{"compound": "YCo4B", "space_group": "P6/mmm", "measured": "volume 12.54 Å³/atom (diffraction)", "method": "PBE", "volume [Å^3/atom]": 12.3}
{"compound": "inverse spinel cobalt gallate", "space_group": "No. 74", "measured": "CoGa2O4 (spinel, Fd-3m): optical gap 3.55 eV (single crystal, ellipsometry)", "method": "r²SCAN+U+rVV10", "theoretical band gap Eg [eV]": 1.68}
{"compound": "KLaCo2O6", "space_group": "C2/c", "method": "r2SCAN", "formation enthalpy [eV per atom]": -1.83}
{"compound": "boron orthophosphate", "space_group": "No. 7", "method": "GW (G0W0 from r²SCAN)", "theoretical band gap Eg [eV]": 10.92}
{"compound": "CaFeO5P", "space_group": "No. 15", "method": "HSE06", "largest atomic magnetic moment [μB]": 3.85, "μ_0M_s [T]": 0.00, "E(lowest non-FM order) − E(FM) [meV per magnetic atom]": -149}
{"compound": "AcF3", "space_group": "P63/mmc", "method": "r2SCAN", "shear elastic modulus [GPa]": 36.9, "E-modulus [GPa]": 100}
{"compound": "AlKSiO4", "space_group": "No. 173", "measured": "AlKSiO4 (kaliophilite): formation enthalpy -2124.7 kJ/mol (298.15 K)", "method": "r2SCAN", "formation enthalpy [eV per atom]": -3.02}
{"compound": "NdMn2SiC", "space_group": "Cmcm", "method": "PBE", "bulk modulus B [GPa]": 140}
{"compound": "ordered Rb0.5Li0.5O2", "space_group": "No. 122", "method": "r2SCAN", "volume [Å^3/atom]": 14.6}
{"compound": "UNbO6H2", "space_group": "No. 7", "system": "pair: Nb U", "method": "PET-OMATPES scaled to r²SCAN+rVV10, in a cluster expansion on structures that the potential relaxed and DFT didn't", "order–disorder temperature TOD from a cluster expansion fitted to ML-potential energies and scaled to DFT [K]": 1206, "temperature of complete disorder from a cluster expansion fitted to a machine-learned potential and scaled to DFT [K]": 1254, "fractional antisite occupancy at 1000 K from a cluster expansion fitted to a machine-learning interatomic potential and scaled to DFT [%]": 7.5, "energy of ordering from an MLFF-trained cluster expansion scaled to density functional theory [meV atom⁻¹]": 14}
{"compound": "PbTl2Te2", "space_group": "No. 160", "method": "r²SCAN+rVV10", "volume [Å^3/atom]": 35.0}
{"compound": "CsRb2GaO3", "space_group": "C2/m", "method": "r²SCAN+rVV10", "shear elastic modulus [GPa]": 17, "E-modulus [GPa]": 45}
{"compound": "Be7Cu3B2", "space_group": "No. 160", "method": "PBE", "density [g/cc]": 4.61, "energy above the lowest-energy combination of other phases [meV atom⁻¹]": 129, "cohesive energy per atom [eV per atom]": 4.08, "electronic DOS g(EF) [per eV per atom]": 0.22}
{"compound": "ordered Li2Ba0.5Sr0.5Te2", "space_group": "No. 10", "method": "the Bethe-Salpeter equation (on r²SCAN's bands)", "energy of the first non-dark singlet exciton relative to the lowest singlet [meV]": 0.000}
{"compound": "LiCrVO3", "space_group": "C2/m", "method": "r²SCAN+U", "formation enthalpy [eV per atom]": -2.31}
{"compound": "TlNa2Sb", "space_group": "No. 225", "method": "r2SCAN", "density [g/cc]": 5.76, "cohesive energy per atom [eV per atom]": 2.11}
{"compound": "CsFeZrSe3", "space_group": "Cmcm", "method": "r²SCAN+rVV10", "magnetization M [μ_B/atom]": 0.50}
{"compound": "Na2FePo2", "space_group": "Ibam", "method": "r²SCAN+rVV10", "largest atomic magnetic moment [μB]": 3.35, "μ_0M_s [T]": 0.00, "E(lowest non-FM order) − E(FM) [meV per magnetic atom]": -26}
{"compound": "NiFeSi", "space_group": "No. 194", "system": "compare: mixture", "method": "LDA", "band gap calculated within the local density approximation [eV]": 0.00}
{"compound": "Ru4NdKP4", "space_group": "No. 12", "method": "PBEsol", "density [g/cc]": 6.90, "electronic DOS g(EF) [per eV per atom]": 0.44}
{"compound": "CuLi6AsS2", "space_group": "No. 194", "method": "r2SCAN", "density [g/cc]": 2.64, "energy above the lowest-energy combination of other phases [meV atom⁻¹]": 8, "cohesive energy per atom [eV per atom]": 3.35}
{"compound": "Cu2AlBS4", "space_group": "I-4", "method": "r²SCAN+rVV10", "magnetization M [μ_B/atom]": 0.00}
{"compound": "CrCaO2", "space_group": "No. 123", "method": "r²SCAN+U", "formation enthalpy [eV per atom]": -2.58}
{"compound": "Co3Sc2Si", "space_group": "No. 194", "method": "r2SCAN", "formation enthalpy [eV per atom]": -0.52}
{"compound": "disilver trioxide", "space_group": "No. 43", "measured": "volume 12.36 Å³/atom (diffraction)", "method": "r²SCAN+rVV10", "volume [Å^3/atom]": 12.2}
{"compound": "ZnCsSb", "space_group": "No. 194", "method": "PBE", "theoretical Eg (direct) [eV]": 0.30}
{"compound": "Mo2NdBaO6", "space_group": "No. 123", "method": "PBE", "bulk modulus B [GPa]": 174}
{"compound": "MgBaAsH", "space_group": "No. 31", "method": "G0W0 from r²SCAN, before the exciton", "theoretical G₀W₀ quasiparticle gap (excitonic effects neglected) [eV]": 2.72}
{"compound": "BeNb2N4", "space_group": "I-4", "method": "r2SCAN", "magnetization M [μ_B/atom]": 0.00}
{"compound": "Ac3O4N3", "space_group": "No. 65", "method": "r²SCANh", "theoretical Eg (direct) [eV]": 4.13, "density [g/cc]": 7.18}
{"compound": "Li3FeF6", "space_group": "P-31c", "system": "bands: r2scan", "method": "constrained RPA (on r²SCAN's bands without spin)", "on-site Coulomb repulsion U in the frontier d bands from constrained RPA [eV]": 6.8, "Hund's exchange JH of the frontier d bands from constrained RPA [eV]": 0.55, "frontier d-band interaction-to-bandwidth ratio U/W (cRPA)": 2.60, "ratio of the intersite electron-transfer energy cost to the hopping-induced orbital broadening": 38.43}
{"compound": "RbBi2F7", "space_group": "C2", "method": "r2SCAN", "volume [Å^3/atom]": 17.4}